When trigonal VTaNb [P3m1] is calculated with DFT (PBEsol), the Debye characteristic temperature from elastic data is 270.5 K.

When C54 RuAl2 (uniaxial strain ε = -0.75% along [010]) is calculated with hybrid DFT (HSE06), the atomic volume is 13.6 Å³ per atom.

When tetragonal Pt2Pd3Cu [P4/mmm] is calculated with vdW-DF2, the atomic volume is 16.6 Å³ per atom.

We ran DFT (PBEsol) on rhombohedral Zr2V3Cr [R-3m] and found that its bulk elastic modulus is 161 GPa.

We ran DFT (r2SCAN) on orthorhombic Ca2PtO4 [Cmmm] and found that its average electron effective mass is 1.28 m_0.

We ran DFT-LDA on monoclinic Rb2AuCuSe2 [C2/m] (+2% strain along [001], no Poisson relaxation) and found that its E_strained − E_unstrained is 2.368 meV atom⁻¹ and its uniaxial tensile stress (negative in compression) is 1.133 GPa.

As measured, Se (P21/c) has a volume of 30.13 Å³/atom (diffraction). When orthorhombic selenium [Cmcm] is calculated with HSE06+D3, the atomic volume is 31.1 Å³ per atom.

We ran r2SCAN+SOC on tetragonal K2AgSbO4 [I-4] (biaxially strained by +2% in the (001) plane) and found that its theoretical electronic band gap is 1.26 eV.

We ran r2SCAN+D3(BJ)-ATM on cubic aluminium niobate [F-43m] and found that its average electron effective mass is 2.38 m_0.

When monoclinic Rb2K2AuICl2 [P2/m] is calculated with DFT (r2SCAN), the average nearest-neighbor distance around Rb (CN = 6) is 3.389 angstrom and the average nearest-neighbor distance around K (CN = 6) is 3.387 angstrom.

As measured, Sr2Ge (Pnma) has a volume of 33.67 Å³/atom (diffraction). We ran DFT-LDA on cubic distrontium germanide [Fm-3m] and found that its atomic volume is 34.7 Å³ per atom.

When orthorhombic silver dicyanamide [Pnma] (+2% (001) biaxial strain, out-of-plane dimension fixed) is calculated with DFT (r2SCAN) (remark: without LO-TO splitting), the maximum zone-center phonon frequency (no LO-TO splitting) is 2352 cm^-1.

We ran optPBE-vdW on AgCuAl2S2Te2 [C2] and found that its atomic volume is 25.0 Å³ per atom.

When Rb2PoCl6 [Fm-3m] is calculated with HISS, the theoretical electronic band gap is 4.39 eV.

When hexagonal MgV4AlC2 [P-6m2] is calculated with DFT (r2SCAN), the electrical resistivity at 300 K is 42.9 μΩ-cm.

We ran rev-vdW-DF2 on orthorhombic Ti2TaAl5 [Pmm2] and found that its atomic volume is 16.0 Å³ per atom.

When TaPt [Cmcm] (+3% biaxial strain in the (010) plane) is calculated with EAM (force field) (remark: without LO-TO splitting), the maximum zone-center phonon frequency (no LO-TO splitting) is 146 cm^-1.

When monoclinic GaCl2I [C2/m] is calculated with MACE-MPA-0+D3(BJ) (machine-learned potential) (remark: without LO-TO splitting), the maximum zone-center phonon frequency (no LO-TO splitting) is 401 cm^-1.

When orthorhombic SnSi5 [Imm2] is calculated with hybrid DFT (HSE06), the theoretical electronic band gap is 0.86 eV.

When trigonal Ga2AlP2As [P-3m1] is calculated with hybrid DFT (HSE06) (remark: doubtful: it includes the strain energy of another functional's geometry), the ΔHf is -0.13 eV/atom.

We ran MACE-MPA-0 (machine-learned potential) on SrAgAsO4 [Cmcm] and found that its polycrystalline shear modulus in the Voigt-Reuss-Hill approximation is 23.01 GPa, its aggregate Young's modulus Y (VRH) is 62.34 GPa, its Poisson's ratio from the Hill-averaged bulk and shear moduli is 0.355, its polycrystalline longitudinal sound velocity is 4.523 km/s, its polycrystalline transverse sound velocity is 2.147 km/s and its Debye characteristic temperature from elastic data is 286.0 K.

When hexagonal Ti2Zn [P-62m] (fixed Ti2Al cell) is calculated with DFT (PBEsol), the c-axis resistivity–mean free path product is 13.65 10⁻¹⁶ Ω m².

We ran DFT (r2SCAN) on tetragonal TaVWRu [P4mm] (uniaxial strain ε = -3% along [110]) and found that its density of states within about 0.2 eV of the Fermi energy is 0.423 states/eV per atom, its average Fermi velocity is 3.627 10⁵ m/s, its E_strained − E_unstrained is 11.75 meV atom⁻¹ and its uniaxial tensile stress (negative in compression) is -8.249 GPa.

We ran HISS on trigonal HfTiBS [P-3m1] and found that its density of states within about 0.2 eV of the Fermi energy is 0.340 states/eV per atom.

We ran hybrid DFT (HSE06) on tetragonal Ru2PtIn [I4/mmm] and found that its theoretical electronic band gap is 0.00 eV.

When YTi2Mn3 [P4/mmm] is calculated with MACE-MPA-0 (machine-learned potential), the lowest zone-centre optic mode frequency (negative when imaginary) is 76.43 cm^-1.

We ran PET-OMAD-S (machine-learned potential) on monoclinic Zr2BiAsSe2 [Cm] and found that its largest normal-mode wavenumber at the simulation cell's Brillouin-zone center is 246.8 cm^-1 and its enthalpy of mixing ΔH_mix from the Immm end members ZrAsSe and ZrBiSe is -18.98 meV atom⁻¹.

When monoclinic Zr3NbSi4 [Pm] is calculated with MACE-MPA-0 (machine-learned potential), the ΔHf is -0.85 eV/atom.

We ran MN12-SX on orthorhombic ordered Ba0.5Sr0.5CaGe [Pmn21] and found that its theoretical minimum direct band gap is 0.837 eV.

When tetragonal ordered InP0.25As0.5Sb0.25 [P-4m2] is calculated with MS1, the atomic volume is 29.6 Å³ per atom.

We ran SevenNet-0 (machine-learned potential) on In2Al3As3Sb2 [Imm2] and found that its lowest zone-centre optic mode frequency (negative when imaginary) is 36.67 cm^-1.

We ran PET-OMat-S (machine-learned potential) on hexagonal Sn2Te [P63/mmc] and found that its atomic volume is 31.2 Å³ per atom.